crystal	space group	case	method	remark	result	observed
Co3Pt2Cu	C2/m	-0.75% biaxial strain in the (001) plane	r2SCAN meta-GGA	-	volume 12.6 Å³ per atom	-
Ag	Fm-3m	+1.5% biaxial strain in the (110) plane	r2SCAN meta-GGA	-	volume 17.6 Å³ per atom	unstrained Ag (Fm-3m): volume 16.87 Å³/atom (diffraction)
BaLi4Bi2	R-3m	-	DFT-LDA	-	hole mass (harmonic mean over directions) 0.181 m_e	-
VZrTiTe6	Cm, #8	ε_biax = +1.6% in the (001) plane, all other strains zero	MS-PBEl	-	net moment 0.19 μB per atom	-
In3Al5Cu4Fe2	C2, #5	-	v2-sregTM	-	net moment 0.19 μB per atom	-
Co3Mn	P-6m2, #187	-	rVV10	doubtful	elastic constant C12 172.1 GPa; elastic constant C13 103.4 GPa; elastic constant C33 405.5 GPa; elastic constant C44 107.8 GPa; largest spin moment on one atom 1.582 μB; magnetocrystalline anisotropy (positive for an easy axis) 0.013 meV/atom	Co0.75Mn0.25 (alloy, Fm-3m): ordered moment 0.6 μB (for Co, average moment)
GaBr2	C2/m, #12	under 3 GPa	evGW0@PBEsol	-	calculated smallest direct gap 4.268 eV; median energy of the optical transitions 8.701 eV	-
OCl2	I4_1/amd, #141	under 0.5 GPa	B3LYP	-	calculated smallest direct gap 3.146 eV	-